Calculated properties

Formula  Symmetry  System  Method  Remark  Result  observed
lithium metagermanate  No. 36  -  B3LYP  -  highest vibrational frequency at Γ including longitudinal-transverse optical splitting 889 1/cm  -
Ca3Fe2Si3O12  Ia-3d  -  r²SCAN0  in its own antiferromagnetic order  magnetic moment per atom 0.00 μ_B/atom  -
PbCu2O2  No. 15  geometry optimized with r2SCAN  HSE06  -  calculated band gap 1.59 eV  band gap = 1.7 eV (powder, optical measurement)
osmium  No. 194  -  HSE06+D3  -  incompressibility 488 GPa  bulk modulus = 380 GPa (hcp, 298 K, annealed)
MnWO4  P2/c  -  RPBE  -  highest vibrational frequency at Γ including longitudinal-transverse optical splitting 806 1/cm  -
zinc monoxide  -  -  r2SCAN  -  energy of cohesion 3.77 eV atom⁻¹  cohesive energy = 3.78 eV per atom (printed per chemical bond, four bonds per atom pair)
orthorhombic yttrium(III) fluoride  -  -  r²SCAN+D3  -  calculated smallest direct band-gap energy E_g,dir 8.72 eV  -
BiCdO2Cl  No. 11  -  revTPSS  -  E_f -1.22 eV atom⁻¹  -
RhSi  P21/c  -  optB86b-vdW  -  E_f -0.78 eV atom⁻¹  RhSi (P213): formation enthalpy = -122.17 kJ/mol
CeCo3B2  No. 191  -  AM05  -  m_spin(Ce) 0.00 Bohr magnetons; m_spin(Co) 0.00 Bohr magnetons  -
tetragonal dimanganese boride  -  -  r2SCAN  -  energy of cohesion 4.48 eV atom⁻¹  -
PbBrF  P4/nmm  -  SCAN  -  c33 34.8 GPa; c44 18.5 GPa; c66 30.1 GPa  -
FeBr2  P-3m1  -  r2SCAN  -  calculated band gap 0.83 eV  -
alpha-SnS  Pnma  on the r2SCAN+rVV10 structure  r²SCAN with spin-orbit coupling  by independent particles and with the shift to HSE06's gap, at long wavelengths  n 3.50; double refraction 0.206  SnS (Pnma): refractive index = 3.6 (single crystal, doped, infrared reflectivity)
rock-salt NaCl  Fm-3m  -  r²SCAN0  -  ε_s 5.5  static permittivity = 5.9
Ba2HgS5  No. 62  -  PBE0  -  V/N 28.2 Å³ per atom  volume = 27.67 Å³/atom (293 K, diffraction)
hexagonal Sc3In  No. 194  -  vdW-DF-cx  -  E_f -0.33 eV atom⁻¹  -
chalcopyrite copper gallium ditelluride  -  -  B3LYP  -  c33 66.7 GPa; c44 34.1 GPa; c66 33.6 GPa  -
erbium monosilicide  No. 63  -  r²SCAN+D3  -  E_f -0.92 eV atom⁻¹  -
YBCO-124 (Ba2YCu4O8)  -  -  PBE+D3  -  m_spin(Cu) 0.00 Bohr magnetons  -
α-calcium difluoride  -  -  revPBE  -  transverse optical phonon frequency at the Γ point 205 1/cm  zone-centre TO phonon = 266 cm⁻¹ (infrared absorption maximum)
CsInTe2  No. 15  -  SCAN  -  a 12.491 Å; cell parameter along the b axis 12.490 Å; c 18.284 Å; β angle 99.66 deg  -
Hf5Sn3  P63/mcm  -  r2SCAN  -  energy of cohesion 5.66 eV atom⁻¹  -
Magnéli phase tetratitanium heptaoxide  -  -  r2SCAN  -  m_spin(Ti) 0.36 Bohr magnetons  -
thorium monosilicide  No. 62  -  r²SCAN-L  -  E_f -0.69 eV atom⁻¹  formation enthalpy = -30.6 kcal/mol (298 K)
SrBi2O6  No. 162  geometry optimized with r2SCAN  QSGW  -  calculated band gap 4.31 eV  optical gap = 1.93 eV (diffuse reflectance)
AgPd(IO3)3  P-1  -  B3LYP  it relaxed far from the starting structure  calculated band gap 3.61 eV  -
PbFe12O19  P63/mmc  -  r²SCAN+D3  D3 may have made this false  E_f -1.66 eV atom⁻¹  -
bixbyite-type dithulium trisulfide  -  geometry optimized with r2SCAN  mTASK  4f levels left out  calculated smallest direct band-gap energy E_g,dir 3.73 eV  -
potassium trihydrogen selenite  No. 60  -  revPBE+D3  -  V/N 13.5 Å³ per atom  -
AgAuTe4  P2/c  -  PBEsol, harmonic, on the crystal relaxed again in that  without LO-TO splitting  highest optical phonon frequency at Γ 168 1/cm  highest zone-centre phonon = 158 cm⁻¹ (300 K, polarized Raman)
orthorhombic perovskite barium zirconium trisulfide  -  -  PBE+D3  -  high-frequency dielectric constant ε_∞ 9.67  -